BiCaLi (P63/mmc, hexagonal); DFT-HSE06; calculated band gap 0.74 eV
EuZnAsF (P4/nmm); DFT-r2SCAN; calculated band gap 0.25 eV
Cu2ZnSiS4 (Pmn21); DD-r²SCANH with spin-orbit coupling; calculated band gap 2.92 eV [measured: band gap 2.94 eV (orthorhombic, wurtzite-derived)]
BaI6Pb2 (P-6m2, hexagonal); HSE06+D3; calculated band gap 2.99 eV
Cs4FSb (I41/a, tetragonal), without spin polarization; DFT-PBE; calculated band gap 0.00 eV
lithium carbonate (P63/mcm, hexagonal); DFT-HSE06; calculated band gap 5.87 eV [measured: Li2CO3 (C2/c): optical gap 7.5 eV (roughly, between 7.1 and 7.6 eV by the onset's assumed shape, at 295 K, by reflection electron energy loss spectroscopy)]
monoclinic Cu2GeS3 (Cc); DFT-HSE06; calculated band gap 1.24 eV [measured: band gap 1.59 eV (exciton photoluminescence)]
Au3KS2 (P-3m1, trigonal); HSEsol; calculated band gap 2.23 eV
AcAlF6 (R-3m, rhombohedral); DFT-HSE06; calculated band gap 9.81 eV
Cs3RbI4 (Im-3m); DFT-HSE06; calculated band gap 4.52 eV
Rb3AcBr6 (P21/c); DFT-HSE06; calculated band gap 5.70 eV
KSc2InS4 (P2/m); DFT-HSE06; calculated band gap 1.39 eV